Computed values

Within PET-OMat-S (machine-learned potential), AlB2-type tantalum diboride is found to have a bulk modulus of 292 GPa. Experimentally, TaB2 (P6/mmm) has a bulk modulus of 336.3 GPa (AlB2-type hexagonal, powder, equation of state from high-pressure X-ray diffraction).

PdFe5 in P-3m1 was studied in EAM (force field) (remark: without LO-TO splitting), where its highest zone-center phonon frequency equals 252 cm-1.

ordered In0.625Ga0.375As in C2/m was studied in GGA-PBEsol, where its formation energy equals -0.05 eV/atom.

Within GGA-PBEsol, AuNi3S in Pm-3m is found to have a bulk modulus of 161 GPa.

Al5Rh4Ti in P4/mmm (-1.5% equibiaxial strain in (001)) was studied in MS-B86bl, where its volume equals 13.8 Å³/atom.

Within evGW0@PBEsol, ordered Ga0.875Al0.125Te0.125Se0.875 in P3m1 (pressurized to 4 GPa) is found to have a calculated band gap of 1.13 eV.

C8H5IN4 in P-1 (pressurized to 3 GPa) was studied in r2SCAN+D3(BJ), where its calculated smallest direct gap equals 2.566 eV.

Within SevenNet-0 (machine-learned potential), Cu4FeRu in Pmmm is found to have a shear modulus (Hill average) of 23.73 GPa, a Young's modulus (Hill average) of 67.46 GPa, a Poisson's ratio (Hill average) of 0.421, a longitudinal speed of sound in a polycrystal of 4.356 km/s, a transverse speed of sound in a polycrystal of 1.606 km/s and an elastic Debye temperature of 234.7 K.

Ag2CsP in I41/amd (using the CsAu2P cell parameters) was studied in r²SCAN, where its mean distance to the nearest neighbour equals 2.691 Å and its mean distance from the Ag site to its 2 nearest neighbours equals 2.319 Å.

ordered Sc0.125In0.75Ga0.125N in P3m1 was studied in SevenNet-0+D3(BJ) (machine-learned potential) (remark: without LO-TO splitting), where its highest zone-center phonon frequency equals 593 cm-1.

Within PBEsol+DMFT, CoFe4Si2 in R-3m is found to have a largest lasting moment of a d shell in the paramagnet of 1.870 μB and a largest instantaneous moment of a d shell of 2.329 μB.

Within GGA-PBEsol, CrZr2Hf3N6 in P2/m (uniaxially strained by +2% along [100]) is found to have a longest distance from N to its first shell of neighbours of 2.333 Å and a mean transverse strain of -0.488 %.

dipotassium pentaselenide in C2/m was studied in WC (remark: doubtful: the gap is so narrow that the bands may be inverted), where its hole mass (harmonic mean over directions) equals 0.408 m_e.

Within GGA-PBEsol, CuW2Ti in P4mm (remark: without LO-TO splitting) is found to have a highest zone-center phonon frequency of 275 cm-1.

Within MS2, AlAg2Ti in Fm-3m is found to have a density of states within about 0.2 eV of the Fermi level of 0.490 states/eV per atom and a mean Fermi velocity of 4.404 10⁵ m/s.

Within SevenNet-0 (machine-learned potential), NbTi2ZrN4 in R3m is found to have a shear modulus (Hill average) of 95.35 GPa, a Young's modulus (Hill average) of 255.7 GPa, an elastic constant C11 of 390.6 GPa, an elastic constant C12 of 190.6 GPa, an elastic constant C13 of 231.0 GPa and an elastic constant C33 of 328.8 GPa.

Within r²SCAN, 2H-CuYO2 in P63/mmc is found to have a volume of 15.3 Å³/atom.

V2Ta2SrO11 in Cm was studied in r²SCAN, where its calculated band gap equals 3.12 eV.

HfLi2K2S4 in C2/m (under +1.12% shear between [010] and [001]) was studied in HSE06, where its calculated band gap equals 2.45 eV.

AuBSe2 in I-42d was studied in SevenNet-l3i5 (machine-learned potential) (remark: without LO-TO splitting), where its highest zone-center phonon frequency equals 506 cm-1.

TeAsI in P3m1 was studied in vdW-DF3-opt1 (remark: without LO-TO splitting), where its highest zone-center phonon frequency equals 213 cm-1.

ordered CuAl0.25Ga0.75O2 in P1 was studied in r2SCAN+rVV10 (remark: doubtful: it includes the strain energy of another functional's geometry), where its formation energy equals -1.59 eV/atom.

Within HSE06, VAl3O7 in R3m is found to have a density of 3.372 g/cm³, a mean distance to the nearest neighbour of 1.755 Å, a lattice constant a of 7.851 Å, a lattice constant c of 6.750 Å and a mean distance from the Al site to its 5 nearest neighbours of 1.864 Å.

Within LAK, rhombohedral barium metatitanate is found to have a formation energy of -3.45 eV/atom. In the lab, BaTiO3 (tetragonal, P4mm) shows a formation enthalpy of -1641 kJ/mol.

Within r²SCAN, Zn5MgSe6 in P-62m is found to have a hole mass (harmonic mean over directions) of 0.297 m_e.

Within r2SCAN+rVV10, MoHfTi2Se8 in Cm is found to have a formation energy of -1.05 eV/atom.

BiSn4Ga2As in Aem2 (+2.4% equibiaxial strain in (001)) was studied in r²SCAN, where its longest distance from Ga to its first shell of neighbours equals 2.712 Å and its strain normal to the (001) plane equals -2.384 %.

Within vdW-DF2, gahnite (zinc aluminate) (uniaxially strained by -1% along [110]) is found to have a calculated smallest direct gap of 4.401 eV.

Within rSCAN, ordered GaP0.6As0.4 in C2 is found to have a hole mass (harmonic mean over directions) of 0.191 m_e.

Hg2Mg3SSe4 in R3m (+2.4% uniaxial strain along [0001], other dimensions held) was studied in MS0, where its calculated smallest direct gap equals 0.375 eV.

Within EAM (force field), Co4AgPd in P4/mmm is found to have a volume of 12.9 Å³/atom.

Sn6AuCu3 in R-3m (uniaxially strained by -3% along [0001]) was studied in HISS, where its density of states within about 0.2 eV of the Fermi level equals 0.319 states/eV per atom, its energy relative to the unstrained cell equals 5.217 meV/atom and its uniaxial stress, positive in tension equals -2.592 GPa.